DFT results

When monoclinic Ta5WN3 [#8] (-2% (100) biaxial strain) is calculated with PET-OMAD-S (machine-learned potential), the energy relative to the unstrained cell is 14.94 meV/atom and the mean in-plane stress, positive in tension is -9.905 GPa. When cubic zirconium nitride (+2% (001) biaxial strain) is calculated with PET-MAD-S 1.6 (machine-learned potential), the energy relative to the unstrained cell is 15.04 meV/atom and the mean in-plane stress, positive in tension is 9.443 GPa. When hexagonal AuAg4In3 [#187] is calculated with DFT-r2SCAN, the volume is 20.3 Å³/atom. We ran GFN1-xTB (tight binding) on monoclinic ordered Ge0.25Si0.75 [#10] and found that its elastic Debye temperature is 450.3 K. When hexagonal SrAlSn [#194] (constrained to the SrGaSn lattice) is calculated with LAK, the calculated band gap is 0.00 eV. We ran DFT-PBEsol on orthorhombic arsenic(V) oxide [#43] and found that its volume is 15.5 Å³/atom. As measured, As2O5 (P212121) has a volume of 12.07 Å³/atom (diffraction). When Ga3AlP3As [Cm] (+1.5% biaxial strain in the (010) plane) is calculated with HSE06@PBE, the calculated band gap is 2.00 eV. When rock-salt mercury telluride is calculated with PET-OMAD-S (machine-learned potential), the formation energy is -0.07 eV/atom. When HgTe (F-43m) is measured, the formation enthalpy is -7.6 kcal/mol (298 K). When tetragonal VNbO4 [#113] is calculated with DFT-PBEsol, the magnetic moment is 0.33 μB/atom. When monoclinic TiV3O8 [#10] ((001)-plane biaxial strain: +1%, cell clamped out of plane) is calculated with rSCAN, the magnetic moment is 0.25 μB/atom. When TeO3 [R-3c] (at 10 GPa) is calculated with DFT-PBE, the volume is 11.1 Å³/atom. In experiments on TeO3 (R-3c) at ambient pressure, the volume is 11.27 Å³/atom (diffraction). We ran DFT-PBEsol on monoclinic CoPt3Ni2 [#12] ((001)-plane biaxial strain: +1.5%, cell clamped out of plane) and found that its mean distance to the nearest neighbour is 2.628 Å, its shortest distance from Pt to its first shell of neighbours is 2.620 Å and its longest distance from Pt to its first shell of neighbours is 2.714 Å. When cubic niobium [#229] is calculated with DFT-r2SCAN, the volume is 18.3 Å³/atom. As measured, Nb (Im-3m) has a volume of 18.56 Å³/atom (diffraction). We ran MS2 on Al2PAs [P-4m2] and found that its volume is 21.7 Å³/atom. When a sheet of Ti2SSe3 (+1.5% uniaxial strain in its plane, at right angles to a shortest lattice vector) is calculated with DFT (LDA), the work function is 5.62 eV. We ran MACE-MPA-0 (machine-learned potential) on FeSi-type osmium monosilicide [#198] and found that its volume is 13.5 Å³/atom. In experiments on it, the volume is 13.22 Å³/atom (diffraction). We ran PET-OMat-S (machine-learned potential) on orthorhombic Pb2TiVS6 [#25] (-0.8% (001) biaxial strain) (remark: doubtful: it relaxed to a cell whose proportions differ from the given one's by over 8%) and found that its energy relative to the unstrained cell is 0.866 meV/atom and its mean in-plane stress, positive in tension is -0.703 GPa. When trigonal AgGaSeTe [#156] (-2.4% [0001] uniaxial strain) is calculated with DFT-PBEsol, the density of states within about 0.2 eV of the Fermi level is 0.360 states/eV per atom, the mean Fermi velocity is 6.384 10⁵ m/s and the uniaxial stress, positive in tension is -1.639 GPa. When trigonal MgBe2N2 [#164] is calculated with WC, the hole mass (harmonic mean over directions) is 0.806 m_e. We ran DFT-PBE on trigonal Y3GaAs4 [#156] (under 8 GPa) and found that its calculated band gap is 0.00 eV. We ran SevenNet-l3i5+D3(BJ) (machine-learned potential) on tetragonal ScY2AlN4 [#111] and found that its lowest optical phonon at the zone centre (negative if imaginary) is 125.3 cm⁻¹. When rhombohedral MnSiCl6 [#146] is calculated with DFT (LDA) (remark: doubtful), the electron effective mass is 1.88 m_e. We ran EAM (force field) on D022 tantalum trialuminide [#139] (remark: without LO-TO splitting) and found that its highest zone-center phonon is 277 cm-1. When hexagonal AuCu2Sn [#187] is calculated with DFT-r2SCAN, the density of states within about 0.2 eV of the Fermi level is 0.391 states/eV per atom and the mean Fermi velocity is 10.20 10⁵ m/s. When beta-K2CO3 [C2/c] is calculated with DFT-r2SCAN, the volume is 15.5 Å³/atom. In experiments on K2CO3 (P21/c), the volume is 15.66 Å³/atom (diffraction). When cubic LiCd3 [#225] (under 3 GPa) is calculated with DFT-r2SCAN, the density of states within about 0.2 eV of the Fermi level is 0.229 states/eV per atom and the mean Fermi velocity is 13.95 10⁵ m/s. We ran PET-OMat-S (machine-learned potential) on trigonal Al6PAs3Sb2 [#156] and found that its lowest optical phonon at the zone centre (negative if imaginary) is 35.61 cm⁻¹. When orthorhombic boron phosphide [#42] is calculated with DFT-HSE06, the calculated band gap is 0.44 eV. Experimentally, BP (adamantine, F-43m) has a band gap of 2.0 eV (300 K). We ran rSCAN on orthorhombic Ta2W2C3N [#42] (-4.5% (001) biaxial strain) and found that its density of states within about 0.2 eV of the Fermi level is 0.327 states/eV per atom. When hexagonal molybdenum disilicide is calculated with SevenNet-l3i5 (machine-learned potential), the lowest optical phonon at the zone centre (negative if imaginary) is 111.1 cm⁻¹. We ran DFT-PBE on monoclinic LaLuTa2O8 [#5] (-1% (001) biaxial strain) (remark: doubtful) and found that its hole mass (harmonic mean over directions) is 2.027 m_e. When monoclinic ordered In0.125Al0.875N [#6] (constrained to the GaAl7N8 lattice) is calculated with DFT-PBEsol, the calculated smallest direct gap is 3.003 eV.